1. orthorhombic Nb2Si4TiZr (Pmm2): PET-OMAD-S (machine-learned potential) (remark: without LO-TO splitting) ω_max(Γ) 394 1/cm
2. AuIn (P4/mmm): DFT (r2SCAN) (remark: without LO-TO splitting) ω_max(Γ) 86 1/cm
3. rhombohedral AgBiSeTe (R3m): PET-OMat-S+D3(BJ) (machine-learned potential) (remark: without LO-TO splitting) ω_max(Γ) 132 1/cm
4. L10 NiFe (P4/mmm), -4.5% biaxial strain in the (001) plane, other dimensions held: PET-OMat-S (machine-learned potential) (remark: without LO-TO splitting) ω_max(Γ) 316 1/cm
5. trigonal S2SeZn3 (P3m1), +1.2% isotropic strain within the (0001) plane: DFT (PBEsol) (remark: without LO-TO splitting) ω_max(Γ) 330 1/cm
6. orthorhombic ordered Cs0.5K0.5Cl (Cmcm): PET-MAD-S 1.6 (machine-learned potential) (remark: without LO-TO splitting) ω_max(Γ) 193 1/cm
7. WSTe (R3m), at 1 GPa: PBE+D3(BJ) (remark: without LO-TO splitting) ω_max(Γ) 395 1/cm
8. rock-salt ClNa: DFT (PBEsol) (remark: without LO-TO splitting) ω_max(Γ) 167 1/cm; vs experiment: ClNa (Fm-3m): highest zone-centre phonon = 164 cm⁻¹ (film, far-infrared transmission)
9. 1T-Se2Sn (P-3m1), -1.2% isotropic strain within the (0001) plane: PET-OMAD-S+D3(BJ) (machine-learned potential) (remark: without LO-TO splitting) ω_max(Γ) 239 1/cm
10. trigonal AlAs2Ga2P (P3m1): GFN1-xTB (tight binding) (remark: without LO-TO splitting) ω_max(Γ) 392 1/cm
11. tetragonal PtRu (P4/mmm), under biaxial strain of +1.6% in the (001) plane, other dimensions fixed: DFT (r2SCAN) (remark: without LO-TO splitting) ω_max(Γ) 186 1/cm
12. orthorhombic Hf2N4NbZr (Cmmm): DFT (PBEsol) (remark: without LO-TO splitting) ω_max(Γ) 541 1/cm